Formula  Symmetry  experimental value  Method  Result
Zn8In2O11  Immm  -  HSE06  calculated direct band gap 2.31 eV
C4H2B3N3  R3m  -  HSE06  calculated direct band gap 4.43 eV
monoclinic LaYO<sub>4</sub>  Cm  -  HSE06  calculated direct band gap 5.59 eV
NbW2Se2S3Cl  Pm  -  HSE06+D3  calculated direct band gap 1.51 eV
tetragonal AgYTe<sub>2</sub>  P-42<sub>1</sub>m  density = 6.45 g/cm³ (tetragonal, AgGdTe2 type, X-ray)  r2SCANh  calculated direct band gap 1.64 eV; calculated SOC-corrected band gap 1.56 eV; volumetric mass density 6.27 g/cm³; decomposition energy (negative if stable) -2 meV/atom
triclinic TeSO<sub>5</sub>  P-1  -  HSE06  calculated direct band gap 5.02 eV; calculated SOC-corrected band gap 4.74 eV
orthorhombic SnTiPbO<sub>6</sub>  Pca2<sub>1</sub>  -  HSE06  calculated direct band gap 2.68 eV
monoclinic CuLiO<sub>2</sub>  P2<sub>1</sub>/m  -  r2SCAN+U+rVV10  calculated direct band gap 1.16 eV
YNb3O6  P6322  -  HSE06  calculated direct band gap 2.36 eV; calculated SOC-corrected band gap 2.27 eV
orthorhombic AlCd<sub>2</sub>LiTe<sub>4</sub>  Pmn2<sub>1</sub>  -  HSE06  calculated direct band gap 2.48 eV; calculated SOC-corrected band gap 2.20 eV
hexagonal BiCl<sub>3</sub>  P6<sub>3</sub>/mmc  -  HSE06  calculated direct band gap 4.54 eV; calculated SOC-corrected band gap 3.09 eV
trirutile Ta<sub>2</sub>MgO<sub>6</sub>  -  band gap = 4.28 eV (absorption edge in optical transmission)  HSE06  calculated direct band gap 4.48 eV